First-principles data

BeO2 (Pa-3, #205) ((001)-plane biaxial strain: +1%) was studied in DFT-HSE06, where its calculated direct band gap equals 6.720 eV.
Within rVV10, SrBi2O4 (C2/m) is found to have a calculated direct band gap of 2.437 eV.
Within DFT-HSE06, wurtz-stannite Ag2CdSiS4 is found to have a calculated direct band gap of 2.213 eV. When it is measured, the band gap is 2.56 eV (powder, diffuse reflectance).
Cs3TaO2S2 (Imm2, #44) was studied in DFT-PBEsol, where its calculated direct band gap equals 3.058 eV.